Computed values

| Formula | Space group | Case | expt. | Functional | Remark | Result |
|---|---|---|---|---|---|---|
| CaSi | Fm-3m | - | - | TPSS | doubtful: it includes the strain energy of another functional's geometry | energy relative to the Cmcm structure 729.5 meV/atom |
| Bi2 Fe1 Se4 | - | 2D form, +1.5% biaxial strain in its plane | - | HSE06 hybrid DFT | - | largest spin moment on one atom 3.515 μB |
| TaMo3N2 | C2/m | - | - | PET-OMat-S (machine-learned potential) | without LO-TO splitting | top optical phonon 639 cm-1 |
| Al8 Cu2 Pt1 Ru1 | C222, #21 | -2.25% biaxial strain in the (001) plane, other dimensions held | - | DFT (PBEsol) | - | density of states within about 0.4 eV of the Fermi level 0.404 states/eV per atom; energy relative to the unstrained cell 15.04 meV/atom; mean in-plane stress, positive in tension -7.485 GPa |
| Cd1 Pb1 Ti2 | Pmmm, #47 | +1.5% biaxial strain in the (001) plane, other dimensions held | - | DFT (PBEsol) | - | density of states within about 0.2 eV of the Fermi level 0.852 states/eV per atom; mean Fermi velocity 3.108 10⁵ m/s; energy relative to the unstrained cell 5.796 meV/atom; mean in-plane stress, positive in tension 3.307 GPa |
| SnTiS2Se2 | - | sheet, on the lattice of SnGeS2Se2 | - | DFT-LDA | - | calculated band gap 0.00 eV |
| Ni2 Pt1 Si4 Ti1 | Pm, #6 | - | - | DFT (PBE) | doubtful: it includes the strain energy of another functional's geometry | energy of formation -0.42 eV/atom |
| SnSi4C | Cm | -1.5% biaxial strain in the (010) plane | - | DFT (PBE) | - | lattice constant a 10.16 Å; lattice constant b 3.750 Å; lattice constant c 12.33 Å; density 3.435 g/cm³; mean distance to the nearest neighbour 2.127 Å; shortest distance from Si to its first shell of neighbours 1.863 Å |
| Pd1 Si2 | P6_3/mmc, #194 | - | - | DFT (PBE) | - | energy of formation 0.13 eV/atom |
| La1 Pt5 | P6/mmm, #191 | - | - | DFT (PBEsol) | - | energy of formation -0.73 eV/atom |
| IrNiSi2 | Pmm2 | +2% biaxial strain in the (001) plane | - | DFT (PBEsol) | - | calculated band gap 0.00 eV |
| Pt1 S4 Sn1 | P3m1, #156 | - | - | DFT-LDA | - | mean electron mass 0.55 m_e |
| La1 Nb1 S4 | I-4m2, #119 | at 3 GPa | - | DFT (PBE) | - | density of states within about 0.2 eV of the Fermi level 0.138 states/eV per atom |
| Zn3SeTe2 | Imm2 | - | - | DFT (PBE) | - | volume 27.4 Å³/atom |
| As2 Mn1 Pb1 | R3m, #160 | at 4 GPa | - | r2SCAN meta-GGA | - | net moment 1.00 μB/atom |
| PbSb2O6-type CaSb2O6 | P-31m, #162 | +2.25% uniaxial strain along [1-100], other dimensions held | - | HSE06@PBE | - | calculated smallest direct gap 4.631 eV |
| ordered Sr0.5Ca0.5TiO3 | Cmmm, #65 | +2% biaxial strain in the (001) plane, other dimensions held | - | r2SCAN meta-GGA | doubtful | energy relative to the unstrained cell 11.47 meV/atom |
| PtS2 | P-3m1 | +2% biaxial strain in the (0001) plane | unstrained PtS2 (P-3m1): volume = 18.26 Å³/atom (diffraction) | rVV10 | - | volume 19.3 Å³/atom |
| ordered Cd0.5Zn0.5S | R3m, #160 | - | - | DFT (PBE) | - | density 4.366 g/cm³; mean distance to the nearest neighbour 2.408 Å; lattice constant a 4.008 Å; lattice constant c 19.84 Å; mean distance from the S site to its 4 nearest neighbours 2.466 Å |
| Bi5 Sb1 Te6 | P3m1, #156 | - | - | SevenNet-0+D3(BJ) (machine-learned potential) | - | volume 33.2 Å³/atom |
| Co1 Cu7 | Pmmm, #47 | on the lattice of Fe7Co | - | vdW-DF-C09 | - | net moment 0.17 μB/atom |
| Ge2Bi2Te5 | Cm | +2.25% uniaxial strain along [100], other dimensions held | - | r2SCAN meta-GGA | - | mean distance to the nearest neighbour 2.852 Å; shortest distance from Bi to its first shell of neighbours 2.930 Å; longest distance from Bi to its first shell of neighbours 3.506 Å |
| Ca1 Cu3 Zn2 | Cmmm, #65 | -1.5% uniaxial strain along [100] | - | r2SCAN meta-GGA | doubtful: the k-mesh, or the interpolation on it, may be too coarse | density of states within about 0.2 eV of the Fermi level 0.445 states/eV per atom |
| As2 Li2 Ni1 | Cmcm, #63 | - | - | DFT-LDA | - | energy of formation -0.44 eV/atom |
| Bi1 S3 Sb1 | - | 2D form | - | DFT (PBE) | - | mean distance to the nearest neighbour 2.755 Å; height between the outermost atoms 6.581 Å; lattice constant a 3.985 Å; mean distance from the S site to its first shell of neighbours 2.833 Å |
| ordered MgGe0.5Si0.5N2 | P2_1, #4 | +1% biaxial strain in the (010) plane | - | PET-OMAD-S (machine-learned potential) | - | volume 11.4 Å³/atom |
| Bi2 Ni1 O6 Sn1 | R3, #146 | - | - | DFT (PBEsol) | - | mean electron mass 1.12 m_e |
| zincite (ZnO) | - | +1% uniaxial strain along [0001] | - | DFT (PBE) | - | mean transverse strain -0.312 % |
| Ag1 Ni1 O6 Si2 | C2/c, #15 | - | - | PBE+U | - | volume 11.5 Å³/atom |
| ordered Hf1.5Ti0.5AlC | P-3m1, #164 | P-3m1 order with 0% unlike pairs | - | r2SCAN meta-GGA | - | energy of formation -0.80 eV/atom |
| O6 Sn1 Zr2 | C2, #5 | - | - | DFT (PBEsol) | - | density 3.095 g/cm³; mean distance to the nearest neighbour 1.943 Å; lattice constant a 10.47 Å; lattice constant b 6.122 Å; lattice constant c 6.651 Å; β of the conventional cell 91.59 ° |
| ordered GaTe0.5Se0.5 | P-3m1, #164 | +3.6% biaxial strain in the (0001) plane, other dimensions held | - | PET-OMAD-S+D3(BJ) (machine-learned potential) | - | energy relative to the unstrained cell 20.88 meV/atom; mean in-plane stress, positive in tension 3.340 GPa |